Computed values

Calculations on Zn2InSbO6 (No. 146) with an optimally tuned hybrid with spin-orbit coupling yield a calculated bandgap energy of 3.68 eV.

Calculations on BaSrHfZrO6 (No. 216) with DD-RSH-CAM with spin-orbit coupling yield a calculated bandgap energy of 6.18 eV.

Calculations on Bi4Ge3O12 (No. 220) with HSE06 with spin-orbit coupling yield a calculated bandgap energy of 4.48 eV. As measured, it has a band gap of 4.1 eV (eulytite, 298 K, approximate value).

With r2SCAN+rVV10, we obtain for CrSiSe3 (No. 148) a calculated bandgap energy of 1.55 eV.

Calculations on Bi2GeTe4 (No. 166) with hybrid DFT (HSE06) yield a calculated bandgap energy of 1.06 eV. Experimentally, it has a band gap of 0.2 eV.

Calculations on Lu7BiTa8O32 (No. 5) with r2SCANh yield a calculated bandgap energy of 4.90 eV.

With r2SCAN+rVV10, we obtain for Bi8FeSb3S16Br4 (No. 2) a calculated bandgap energy of 0.18 eV.

Calculations on PaSbO5 (No. 15) with an optimally tuned hybrid with spin-orbit coupling yield a calculated bandgap energy of 5.16 eV.

Calculations on La3BiO7 (No. 63) with G0W0 with spin-orbit coupling yield a calculated bandgap energy of 3.09 eV.

With GW (G0W0 from r2SCAN), we obtain for brownmillerite Sr2In2O5 (start: r²SCAN) a calculated bandgap energy of 2.91 eV.

With G0W0 with spin-orbit coupling, we obtain for La10Bi8O27 (No. 1) a calculated bandgap energy of 2.61 eV.

With DFT (r2SCAN), we obtain for Y4ThN4 (No. 166) a calculated bandgap energy of 0.00 eV.

Calculations on Zn4Ta2O9 (No. 165) with hybrid DFT (HSE06) yield a calculated bandgap energy of 4.77 eV.

Calculations on CaPtZn (No. 62) with DFT (r2SCAN) yield a calculated bandgap energy of 0.00 eV.

With hybrid DFT (HSE06), we obtain for Ca3SnTe4 (P4/mmm) a calculated bandgap energy of 1.00 eV.

With DD-RSH-CAM with spin-orbit coupling, we obtain for WTeO6 (No. 14) a calculated bandgap energy of 4.25 eV.

Calculations on SmPd3S4 (No. 223) with hybrid DFT (HSE06) (remark: 4f levels left out) yield a calculated bandgap energy of 0.00 eV.

With DFT (r2SCAN), we obtain for SmMgPd (No. 189) (remark: 4f levels left out) a calculated bandgap energy of 0.00 eV.

With HSE06+D3, we obtain for Pb9TiO11 (No. 75) a calculated bandgap energy of 2.31 eV.

With hybrid DFT (HSE06), we obtain for Sr3Ga2O6 (R-3) a calculated bandgap energy of 4.46 eV.

Calculations on Cd3O2S (No. 9) with hybrid DFT (HSE06) yield a calculated bandgap energy of 1.14 eV.

Calculations on Na2Pb3Br8 (R-3m) with hybrid DFT (HSE06) yield a calculated bandgap energy of 3.73 eV.

With DFT (r2SCAN), we obtain for MgHg4Te5 (No. 82) a calculated bandgap energy of 0.21 eV.

Calculations on CaAgPO4 (No. 63) with DFT (r2SCAN) yield a calculated bandgap energy of 2.54 eV.